Calculated properties

DFT (PBE) run on monoclinic lanthanum tantalate in P21/c, No. 14, +1% uniaxial strain along [010] finished: calculated E_gap = 3.45 eV
GW (G₀W₀@PBE) run on trigonal As2O6Sr in P-31m, No. 162, at 2 GPa finished: calculated smallest valence-to-conduction band gap at the same k-point = 6.640 eV
DFT (PBE) run on monoclinic LiNbSe3 in C2/c, No. 15 (remark: doubtful: it includes the strain energy of another functional's geometry) finished: enthalpy of formation = -0.76 eV atom⁻¹
GW (G₀W₀@PBE) run on trigonal CCdSeZr in P3m1, No. 156, +2% uniaxial strain along [0001] finished: calculated smallest valence-to-conduction band gap at the same k-point = 1.460 eV
GLLB-SC run on monoclinic AlGaO3 in C2/m, No. 12, +0.8% uniaxial strain along [100] finished: calculated E_gap = 6.10 eV; vs experiment: AlGaO3 (alloy, R-3c): band gap 6.45 eV (film, XPS energy-loss onset)
rev-vdW-DF2 run on Ga4N3Sb in P3m1, at 0.5 GPa finished: average volume per atom = 15.3 Å³ per atom
r2SCAN meta-GGA run on rhombohedral BaO2Sr in R-3m, No. 166, -4.5% biaxial strain in the (0001) plane (remark: without LO-TO splitting) finished: top zone-centre optical mode = 452 cm^-1
rev-vdW-DF2 run on hexagonal titanium ditelluride in P63/mmc, No. 194 finished: average volume per atom = 27.4 Å³ per atom; vs experiment: TiTe2 (P-3m1): volume 26.76 Å³/atom (diffraction)